With LDA+SOC, we obtain for a (100) surface slab of BaZn2Sn2 (~7 Å thick, outermost Ba replaced by Cs) a workfunction of 3.7 eV.
Calculations on the zinc-blende CoN(110) surface (film 6.0 angstroms in thickness) with GGA-PBE yield a workfunction of 5.0 eV.
Calculations on a (110) surface slab of RuAl (around 11 Å in thickness) with WC yield a workfunction of 4.8 eV.
Calculations on the tetragonal NbRuCoAl(110) surface in P4mm, tetragonal (film 4.3 angstroms in thickness) with r2SCAN meta-GGA yield a workfunction of 4.6 eV.
Calculations on the rutile IrO2(100) surface (film 9.0 angstroms in thickness) with GGA-PBE yield a workfunction of 6.3 eV.
Calculations on a 2D form of V3CrO4Br4 with GGA-PBE yield a workfunction of 5.1 eV.
With GGA-PBE, we obtain for the tetragonal rutile VO2(001) surface (film 7.1 angstroms in thickness) a workfunction of 4.8 eV. When VO2 (P21/c) is measured, the work function is 4.81 eV.
Calculations on the tetragonal IrPd(110) surface in P4/mmm, tetragonal (film 3.9 angstroms in thickness) with GGA-PBE yield a workfunction of 5.3 eV.
With GGA-PBEsol, we obtain for the orthorhombic Y2AlSi2(100) surface in Immm, orthorhombic (film 6.1 angstroms in thickness) a workfunction of 3.4 eV.
Calculations on the hexagonal TiMoN2(11-20) surface in P-6m2, hexagonal (film 7.1 angstroms in thickness) with GGA-PBE yield a workfunction of 3.7 eV.
Calculations on the hexagonal Tl3Pb(0001) surface in P6_3/mmc, hexagonal (film 5.6 angstroms in thickness) with DFT-LDA yield a workfunction of 4.3 eV.
With r2SCAN meta-GGA, we obtain for the theta-TaN(11-20) surface in P-6m2, hexagonal (film 4.4 angstroms in thickness) a workfunction of 4.3 eV. Experiment gives TaN (phase not stated) a work function of 4.3 eV (film, approximate, gate metal).
Calculations on the B20 OsSi(001) surface (film 4.8 angstroms in thickness) with GGA-PBEsol yield a workfunction of 5.1 eV.
Calculations on the orthorhombic VCoAg(100) surface in Imm2, orthorhombic (film 4.4 angstroms in thickness) with GGA-PBE (remark: doubtful) yield a workfunction of 4.1 eV.
With GGA-PBEsol, we obtain for the orthorhombic FeCoPt(100) surface in Imm2, orthorhombic (film 6.6 angstroms in thickness) a workfunction of 4.6 eV.
Calculations on the (001) surface of TiTa2Si6 in C222 (13.2 Å film) with GGA-PBE yield a workfunction of 4.1 eV.
Calculations on the gray As(11-20) surface in R-3m, rhombohedral (film 5.7 angstroms in thickness) with GGA-PBE yield a workfunction of 4.7 eV. Experiment gives As (R-3m) a work function of 4.79 eV (photoelectric).
Calculations on the rock-salt CdS(110) surface in Fm-3m, cubic (film 9.5 angstroms in thickness) with DFT-LDA yield a workfunction of 4.9 eV. Experiment gives CdS (P63mc) a work function of 4.7 eV.
Calculations on the B2 CoAl(110) surface in Pm-3m, cubic (film 10.0 angstroms in thickness) with GGA-PBE yield a workfunction of 4.9 eV.
Calculations on the (100) surface of Ni2GaAs in Pmn21 (10.4 Å film) with GGA-PBE yield a workfunction of 4.6 eV.
Calculations on the (10-10) surface of AlCu in R-3m (4.0 Å film) with GGA-PBEsol yield a workfunction of 4.5 eV.
With DFT-LDA, we obtain for the orthorhombic Ti3MoN2(010) surface in Imm2, orthorhombic (film 8.3 angstroms in thickness) a workfunction of 3.8 eV.
Calculations on the cubic CdO(110) surface in Fm-3m, cubic (film 10.1 angstroms in thickness) with GGA-PBEsol yield a workfunction of 5.0 eV.
Calculations on a 2D form of VS2 with GGA-PBEsol yield a workfunction of 6.0 eV.
With r2SCAN meta-GGA, we obtain for the tetragonal TiPt8(001) surface in I4/mmm, tetragonal (film 3.9 angstroms in thickness) a workfunction of 5.5 eV.
Calculations on a 2D form of monoclinic BiTaS2Se2 in Cm, monoclinic (thickness of 2 layers) with PBE+D3(BJ) yield a workfunction of 5.5 eV.
Calculations on the orthorhombic CoAuInBi(010) surface in Pmn2_1, orthorhombic (film 7.1 angstroms in thickness) with GGA-PBEsol yield a workfunction of 4.3 eV.
With GGA-PBEsol, we obtain for the orthorhombic TiSi(010) surface in Cmmm, orthorhombic (film 8.2 angstroms in thickness) a workfunction of 3.6 eV.
Calculations on a 2D form of rhombohedral C in R-3m, rhombohedral (thickness of 3 layers) with r2SCAN+rVV10 yield a workfunction of 4.4 eV. In the lab, C (graphene, P63/mmc) shows a work function of 4.5 eV (monolayer, UPS).
With optB88-vdW, we obtain for the orthorhombic ordered TiNiGe0.5Si0.5(100) surface in Pmn2_1, orthorhombic (film 3.7 angstroms in thickness) a workfunction of 4.3 eV.
Calculations on the trigonal Ni2Ge3(10-10) surface in P-3m1, trigonal (film 3.5 angstroms in thickness) with GGA-PBE yield a workfunction of 4.6 eV.
Calculations on the orthorhombic InS(010) surface in Pnnm, orthorhombic (film 16.0 angstroms in thickness) with PBEsol+D3 yield a workfunction of 4.5 eV.